Computed values

| Formula | Symmetry | Case | measured | Functional | Remark | Result |
|---|---|---|---|---|---|---|
| PbCd4S3Se2 | No. 12 | - | - | r2SCAN+SOC | doubtful: the k-points may have missed a band edge, or a crossing of bands | calculated widest band gap in the vicinity of the Fermi level 0.730 eV; calculated ε(lowest unoccupied) − ε(highest occupied) 0.730 eV |
| BaMgAsF | No. 129 | P substituting for As (PAs), 1/8 substitution | - | HISS | - | calculated widest band gap in the vicinity of the Fermi level 2.485 eV; calculated ε(lowest unoccupied) − ε(highest occupied) 2.485 eV |
| Cu2HgSiS4 | Pmn21 | - | - | HSE03 | - | calculated widest band gap in the vicinity of the Fermi level 1.491 eV; calculated ε(lowest unoccupied) − ε(highest occupied) 1.491 eV |
| Ga3Al4BN8 | No. 8 | - | - | r2SCAN+D3(BJ) | - | calculated widest band gap in the vicinity of the Fermi level 3.506 eV; calculated ε(lowest unoccupied) − ε(highest occupied) 3.506 eV |
| ThTa2O7 | P-1 | - | - | DD-r2SCANH | - | calculated widest band gap in the vicinity of the Fermi level 4.928 eV; calculated ε(lowest unoccupied) − ε(highest occupied) 4.928 eV |
| CdIn2O4 | I41/amd | - | - | r2SCAN+rVV10 | - | calculated widest band gap in the vicinity of the Fermi level 1.482 eV; calculated ε(lowest unoccupied) − ε(highest occupied) 1.482 eV |
| BaTiF5 | No. 15 | - | - | B1WC | - | calculated widest band gap in the vicinity of the Fermi level 4.759 eV; calculated ε(lowest unoccupied) − ε(highest occupied) 2.532 eV; highest spin moment of any atom 0.903 Bohr magnetons |
| RbScTl2I6 | R3 | Mg substituting for Tl (site 1 of 2), 1 in 6 | - | MS0 | - | calculated widest band gap in the vicinity of the Fermi level 2.273 eV; calculated ε(lowest unoccupied) − ε(highest occupied) 0.000 eV |
| NaAgC2 | No. 123 | neutral Ag-on-Na antisite (AgNa), 32 atoms per supercell | - | RS-DDH | - | calculated widest band gap in the vicinity of the Fermi level 2.347 eV; calculated ε(lowest unoccupied) − ε(highest occupied) 2.347 eV |
| Zn7S6Te | R3m | neutral S vacancy (site 6 of 6), 42-atom cell | - | r2SCAN0 | - | calculated widest band gap in the vicinity of the Fermi level 1.702 eV; calculated ε(lowest unoccupied) − ε(highest occupied) 1.702 eV |
| InGa2PAs2 | No. 8 | neutral P-on-As antisite (PAs) (next to 3 Ga and 1 In), 36 atoms per supercell | - | hybrid DFT (HSE06) | - | calculated widest band gap in the vicinity of the Fermi level 1.217 eV; calculated ε(lowest unoccupied) − ε(highest occupied) 1.217 eV |
| Sr3V2O8 | R-3m | Mo substituting for V, 1 in 4 | undoped Sr3V2O8 (R-3m): band gap = 3.45 eV (powder, 295 K, UV-visible diffuse reflectance) | DFT (r2SCAN) | - | calculated widest band gap in the vicinity of the Fermi level 3.862 eV; calculated ε(lowest unoccupied) − ε(highest occupied) 0.000 eV |
| Ge4SSe2Te | No. 6 | - | - | r2SCAN+rVV10 | - | calculated widest band gap in the vicinity of the Fermi level 0.607 eV; calculated ε(lowest unoccupied) − ε(highest occupied) 0.607 eV |
| LaYO3 | No. 74 | Ca substituting for La (CaLa), 1/6 substitution | - | optPBE-vdW | - | calculated widest band gap in the vicinity of the Fermi level 3.687 eV; calculated ε(lowest unoccupied) − ε(highest occupied) 0.000 eV |
| LiCaGaN2 | P21/c | Co substituting for Li, 12.5% Co | - | HSE12 | - | calculated widest band gap in the vicinity of the Fermi level 2.252 eV; calculated ε(lowest unoccupied) − ε(highest occupied) 2.252 eV; total spin moment ms of the cell 2 Bohr magnetons; highest spin moment of any atom 1.919 Bohr magnetons |
| CsNiC2N2Br | No. 139 | neutral Ni-on-Br antisite (NiBr), 28 atoms per supercell | - | DSH | - | calculated widest band gap in the vicinity of the Fermi level 2.466 eV; calculated ε(lowest unoccupied) − ε(highest occupied) 2.466 eV; total spin moment ms of the cell 5 Bohr magnetons; highest spin moment of any atom 1.808 Bohr magnetons |
| RbAgH2Br4 | No. 23 | S substituting for Br (SBr), 1/16 substitution | - | ωB97X | doubtful | calculated widest band gap in the vicinity of the Fermi level 5.289 eV |
| MgI2 | P3m1 | S substituting for I (site 3 of 6), 1 in 24 | - | TPSSh | - | calculated widest band gap in the vicinity of the Fermi level 3.086 eV; calculated ε(lowest unoccupied) − ε(highest occupied) 0.969 eV; total spin moment ms of the cell 1 Bohr magnetons; highest spin moment of any atom 0.448 Bohr magnetons |
| BaMg2Bi2 | I4/mmm | neutral Mg vacancy, 45-atom cell | - | vdW-DF3-opt2 | - | calculated widest band gap in the vicinity of the Fermi level 0.219 eV; calculated ε(lowest unoccupied) − ε(highest occupied) 0.000 eV |
| Al7As5Sb2 | Cm | neutral Cu interstitial, 28-atom cell | - | hybrid DFT (HSE06) | - | calculated widest band gap in the vicinity of the Fermi level 0.394 eV; calculated ε(lowest unoccupied) − ε(highest occupied) 0.000 eV |
| MgBeSe2 | No. 8 | neutral Se vacancy (VSe) (next to 2 Be), 48 atoms per supercell | - | hybrid DFT (HSE06) | - | calculated widest band gap in the vicinity of the Fermi level 2.489 eV; calculated ε(lowest unoccupied) − ε(highest occupied) 2.489 eV |
| La3MoO6 | No. 148 | neutral La vacancy (VLa), 40 atoms per supercell | - | hybrid DFT (HSE06) | not the ground state | calculated widest band gap in the vicinity of the Fermi level 1.745 eV; calculated ε(lowest unoccupied) − ε(highest occupied) 1.745 eV; total spin moment ms of the cell 9 Bohr magnetons; highest spin moment of any atom 1.799 Bohr magnetons |
| BeHg3Te4 | No. 38 | Br substituting for Te (BrTe) (next to 1 Be and 3 Hg), 1/16 substitution | - | hybrid DFT (HSE06) | - | calculated widest band gap in the vicinity of the Fermi level 0.578 eV; calculated ε(lowest unoccupied) − ε(highest occupied) 0.000 eV |
| BaCa2MgSe4 | Cmcm | - | - | hybrid DFT (HSE06) | - | calculated widest band gap in the vicinity of the Fermi level 2.777 eV; calculated ε(lowest unoccupied) − ε(highest occupied) 2.777 eV |
| As2Se5 | No. 43 | I substituting for Se (ISe) (next to 1 As and 1 Se), 1/20 substitution | - | hybrid DFT (HSE06) | doubtful: a missing or small moment may come from starting with too little spin, or none | calculated widest band gap in the vicinity of the Fermi level 1.173 eV; calculated ε(lowest unoccupied) − ε(highest occupied) 0.000 eV; total spin moment ms of the cell 0.000 Bohr magnetons; highest spin moment of any atom 0.000 Bohr magnetons |
| β-As2Te3 | R-3m | - | As2Te3 (amorphous): optical gap = 0.82 eV (298 K, Tauc extrapolation, quadratic law, optical absorption) | r2SCAN+rVV10 | - | calculated widest band gap in the vicinity of the Fermi level 0.278 eV; calculated ε(lowest unoccupied) − ε(highest occupied) 0.278 eV |
| YScAl2N4 | No. 160 | Sr substituting for Y (SrY), 1/4 substitution | - | hybrid DFT (HSE06) | - | calculated widest band gap in the vicinity of the Fermi level 1.205 eV; calculated ε(lowest unoccupied) − ε(highest occupied) 0.000 eV |
| Cd2GeSiP4 | No. 82 | - | - | r2SCANh | - | calculated widest band gap in the vicinity of the Fermi level 2.121 eV; calculated ε(lowest unoccupied) − ε(highest occupied) 2.121 eV |
| CsRbSb2S4 | No. 5 | - | - | DD-r2SCANH | - | calculated widest band gap in the vicinity of the Fermi level 3.299 eV; calculated ε(lowest unoccupied) − ε(highest occupied) 3.299 eV |
| Na3Ca2BiO6 | No. 70 | neutral Ca vacancy (VCa), 24 atoms per supercell | - | DFT (PBEsol) | - | calculated widest band gap in the vicinity of the Fermi level 3.010 eV; calculated ε(lowest unoccupied) − ε(highest occupied) 0.000 eV |
| InGaP2 | P-4m2 | neutral P-on-In antisite (site 1 of 2), 32-atom cell | undoped InGaP2 (alloy, F-43m): band gap = 1.9 eV (295 K) | r2SCAN+D3(BJ)-ATM | doubtful: the cell, or its vacuum, may be too small for this result | calculated widest band gap in the vicinity of the Fermi level 0.603 eV; calculated ε(lowest unoccupied) − ε(highest occupied) 0.603 eV |
| Hf4ZrS6Se4 | P3m1 | - | - | r2SCAN+D3(BJ)-ATM | - | calculated widest band gap in the vicinity of the Fermi level 0.891 eV; calculated ε(lowest unoccupied) − ε(highest occupied) 0.891 eV |